Simulation summary

| Formula | Symmetry | System | experiment | Method | Remark | Result |
|---|---|---|---|---|---|---|
| Li3SbTe4 | I-42m, #121 | - | - | HSE12s | - | volume 32.2 Å³/atom |
| GaAlNP | R3m, #160 | at 2 GPa | - | SCAN+rVV10 | - | calculated band gap 0.00 eV |
| V3W5 | Im-3m | - | - | DFT (PBEsol) | without LO-TO splitting | highest zone-center phonon frequency 301 cm-1 |
| WNi2 | Immm, #71 | - | - | optB88-vdW | - | calculated band gap 0.00 eV |
| Hg2SnGeAs4 | I-4, #82 | - | - | SCAN+rVV10 | - | volume 26.3 Å³/atom |
| indium(II) selenide (InSe) | C2/m, #12 | -3% uniaxial strain along [001] | - | r2SCAN+D3(BJ) | doubtful: it relaxed to a cell whose proportions differ from the given one's by over 8% | energy relative to the unstrained cell 0.801 meV/atom; uniaxial stress, positive in tension -0.325 GPa |
| CaTi2O4-type magnesium aluminium oxide | - | +0.75% uniaxial strain along [100] | - | r2SCAN meta-GGA | - | calculated band gap 6.14 eV |
| Ag3VS2Se2 | Cmm2, #35 | - | - | DFT (PBEsol) | doubtful | mean electron effective mass 3.91 m_e |
| Ba2V3O9 | P21 | +0.5% biaxial strain in the (001) plane | - | r2SCAN+rVV10 | - | largest spin moment on one atom 0.767 μB; energy relative to the unstrained cell 0.285 meV/atom; mean in-plane stress, positive in tension 0.653 GPa |
| titanium(II) telluride (TiTe) | Pnma, #62 | - | TiTe (P63/mmc): volume = 20.34 Å³/atom (diffraction) | DFT (PBEsol) | - | volume 20.6 Å³/atom |
| Pb2CdI6 | P-31m, #162 | at 1.5 GPa | - | rVV10 | - | lowest optical phonon at the zone centre (negative if imaginary) 13.62 cm⁻¹ |
| rutile titanium(IV) oxide | P42/mnm, #136 | - | band gap = 3.0 eV (rutile, bulk) | GFN1-xTB (tight binding) | - | calculated band gap 1.49 eV |
| HfTiGe2O8 | Cmmm, #65 | - | - | DFT-LDA | doubtful: it includes the strain energy of another functional's geometry | formation energy -2.83 eV/atom |
| Zr3Rh | Pm-3n, #223 | - | - | r2SCAN+SOC | - | density of states within about 0.2 eV of the Fermi level 1.258 states/eV per atom |
| MgCu4Zn2Ga | P4/mmm, #123 | - | - | MACE-MPA-0 (machine-learned potential) | - | elastic constant C44 68.46 GPa; Poisson's ratio (Hill average) 0.375; longitudinal speed of sound in a polycrystal 4.216 km/s; transverse speed of sound in a polycrystal 1.887 km/s; elastic Debye temperature 265.2 K |
| NaAg2AlF6 | Fm-3m, #225 | - | - | HSE06 hybrid DFT | - | calculated smallest direct gap 4.789 eV |
| CaAg2SeTe | P3m1, #156 | on the lattice of SrAg2SeTe | - | HSE06 hybrid DFT | - | mean distance to the nearest neighbour 2.892 Å; mean distance from the Ca site to its 12 nearest neighbours 3.551 Å |
| Hf2AlC | R3m, #160 | - | - | RPA@r2SCAN | - | formation energy -0.71 eV/atom |
| BeHgCd2S4 | R3m | - | - | HSE06 hybrid DFT | - | bulk modulus 63 GPa |
| HfSnS2Se2 | P-3m1, #164 | -1.5% biaxial strain in the (0001) plane | - | rev-vdW-DF2 | without LO-TO splitting | highest zone-center phonon frequency 342 cm-1 |
| Ba2CuAgN | P4/mmm | - | - | WC | - | formation energy -0.38 eV/atom |
| Sr2AuSb | Amm2, #38 | - | - | DFT (PBEsol) | without LO-TO splitting | highest zone-center phonon frequency 138 cm-1 |
| InAl4N2P3 | R3m | +1% biaxial strain in the (10-10) plane | - | SevenNet-l3i5 (machine-learned potential) | - | volume 17.6 Å³/atom |
| zinc monoxide (ZnO) | - | -1% uniaxial strain along [11-20] | unstrained ZnO (P63mc): volume = 11.90 Å³/atom (298 K, diffraction) | HISS | - | volume 11.7 Å³/atom |
| InAl3N2As2 | P3m1 | - | - | HSE12 | without LO-TO splitting | highest zone-center phonon frequency 750 cm-1 |
| Ba2Sr2Ti2Te7Se | P1, #1 | - | - | r2SCAN meta-GGA | - | mean electron effective mass 1.64 m_e |
| YInAl2N4 | I-4, #82 | - | - | r2SCAN meta-GGA | - | mean electron effective mass 0.26 m_e |
| Zr2MoN | Immm, #71 | - | - | PET-MAD-S 1.6 (machine-learned potential) | without LO-TO splitting | highest zone-center phonon frequency 688 cm-1 |
| SrCuO2 | Cmcm, #63 | +1.2% shear strain between [010] and [001] | - | BLYP | - | density of states within about 0.2 eV of the Fermi level 0.174 states/eV per atom |
| Nb4ZnGaC2 | P-6m2, #187 | - | - | HSE06 hybrid DFT | - | density of states within about 0.2 eV of the Fermi level 0.317 states/eV per atom |
| LaPtIn3 | I4mm, #107 | - | - | HISS | - | lowest optical phonon at the zone centre (negative if imaginary) 40.68 cm⁻¹ |
| Ta3PtB4 | Pmmm | - | - | optPBE-vdW | - | formation energy -0.64 eV/atom |